At the DFT (PBEsol) level, Os4RbCsO12 [I-4m2, tetragonal] ((001)-plane biaxial strain: -1%) shows a density of states within about 0.4 eV of the Fermi energy of 0.525 states/eV per atom and a direction-averaged in-plane stress σip (positive for tension) of -2.071 GPa.

At the DFT (PBEsol) level, Ge3Si3C2 [Pmm2] (+2.4% biaxial strain in the (001) plane) shows an a-axis lattice constant of 3.499 angstrom, a length of lattice vector b of 3.664 angstrom, a c-axis lattice parameter of 19.99 angstrom, a density of 4.228 g/cc, a mean nearest-neighbour (NN) spacing of 2.121 angstrom and a min. Ge–1NN distance of 2.113 angstrom.

At the GLLB-SC level, ScIn2GaN4 [P3m1] (-1.2% biaxial strain in the (0001) plane) shows a directionally averaged hole effective mass (harmonic mean) of 0.714 m₀.

At the DFT (PBE) level, Zr3GeO8 [I-42m, tetragonal] (-0.5% strain applied along the [100] axis) shows a calculated bandgap energy of 4.05 eV.

At the RPBE level, CdMgGe2P4 [I-4, tetragonal] ((001)-plane biaxial strain: +2.4%) shows a directionally averaged hole effective mass (harmonic mean) of 0.214 m₀, an energy difference ΔE with respect to the unstrained lattice of 6.584 meV/atom and a direction-averaged in-plane stress σip (positive for tension) of 1.864 GPa.

According to DFT (PBEsol), YNa2Te2F [Cmmm, orthorhombic] has an a-axis lattice constant of 8.283 angstrom, a length of lattice vector b of 9.046 angstrom, a c-axis lattice parameter of 4.459 angstrom, a density of 4.066 g/cc and a mean nearest-neighbour (NN) spacing of 2.705 angstrom.

According to DFT (PBEsol), TaFeCaSrO6 [F-43m, cubic] has an average volume per atom of 12.2 Å3/atom.

At the LAK level, FeCa2SbO6 [P4/mmm, tetragonal] (remark: doubtful: it includes the strain energy of another functional's geometry) shows an E_f of -2.36 eV atom⁻¹.

According to MACE-MPA-0 (machine-learned potential), cubic perovskite lead metastannate [Pm-3m, cubic] has an average volume per atom of 14.0 Å3/atom. When PbSnO3 (Fd-3m) is measured, the volume is 15.39 Å³/atom (diffraction).

At the Stillinger-Weber (force field) level, Zn4S2SeTe [R3m, rhombohedral] shows a polycrystalline shear modulus in the Voigt-Reuss-Hill approximation of 36.08 GPa, a Hill-averaged Young's modulus of 96.43 GPa, an elastic stiffness constant C11 of 170.1 GPa, an elastic stiffness constant C12 of 82.81 GPa, an elastic stiffness constant C13 of 64.42 GPa and an elastic stiffness constant C33 of 132.0 GPa.

At the SevenNet-0 (machine-learned potential) level, Zr2LaNaO6 [P4/mmm, tetragonal] shows a polycrystalline shear modulus in the Voigt-Reuss-Hill approximation of 69.59 GPa, a Hill-averaged Young's modulus of 182.6 GPa, an elastic stiffness constant C11 of 286.3 GPa, an elastic stiffness constant C12 of 76.33 GPa, an elastic stiffness constant C13 of 106.7 GPa and an elastic stiffness constant C33 of 309.8 GPa.

According to SevenNet-0 (machine-learned potential), Co3RuSi8 [R-3m, rhombohedral] (external pressure of 4 GPa) has an average volume per atom of 13.1 Å3/atom.

According to DFT (PBE), cubic perovskite RbMgF3 [Pm-3m] has a lowest optical-branch frequency at the BZ center (negative for an imaginary mode) of 137.0 cm-1, an ε∞ (isotropic average) of 2.186, a n_avg (long-wavelength limit, mean over directions) of 1.479 and a double refraction (ne − no) of 0.000.

According to DFT (PBEsol), TiNbRu2 [P4/mmm] has a lowest optical-branch frequency at the BZ center (negative for an imaginary mode) of 143.5 cm-1.

At the DFT (PBEsol) level, NiCo2RuSi8 [C2/m, monoclinic] (external pressure of 9 GPa) shows an average volume per atom of 12.7 Å3/atom.

According to HSE06@PBE, In2PBr [Pmn21] (+1.5% uniaxial strain along [100]) (remark: doubtful: the k-points may have missed a band edge, or a crossing of bands) has a calculated bandgap energy of 0.74 eV.

At the DFT (r2SCAN) level, Al2NP [P3m1, trigonal] ((0001)-plane biaxial strain: +2%) shows a lowest optical-branch frequency at the BZ center (negative for an imaginary mode) of 157.9 cm-1.

According to DFT (PBEsol), BiFeSr2O6 [Fm-3m, cubic] (remark: not the ground state) has a largest local spin magnetic moment μ_spin of 2.453 μB.

According to PET-MAD-S 1.6 (machine-learned potential), Cs2CdHgF6 [Fm-3m] has an E_f of -2.49 eV atom⁻¹.

At the HSE06@PBE level, SnGeSeTe [Pm] (+0.8% uniaxial strain along [010]) shows a calculated bandgap energy of 0.65 eV.

According to DFT (PBE), hcp zirconium (+0.5% strain applied along the [0001] axis) has a lowest optical-branch frequency at the BZ center (negative for an imaginary mode) of 75.42 cm-1.

At the DFT (LDA) level, CdSnSeTe [Pmn21, orthorhombic] (remark: doubtful: the gap is so narrow that the bands may be inverted) shows a directionally averaged hole effective mass (harmonic mean) of 0.380 m₀.

According to DFT (PBE), Al3P2As [P3m1, trigonal] ((0001)-plane biaxial strain: +0.8%) (remark: without LO-TO splitting) has a top zone-centre optical mode of 423 cm-1.

According to DFT (PBEsol), ReGe2 [C2/m] has an E_f of -0.05 eV atom⁻¹. Experimentally, ReGe2 (phase not stated) has a formation enthalpy of -8.37 kJ/mol (vapor-tension measurements).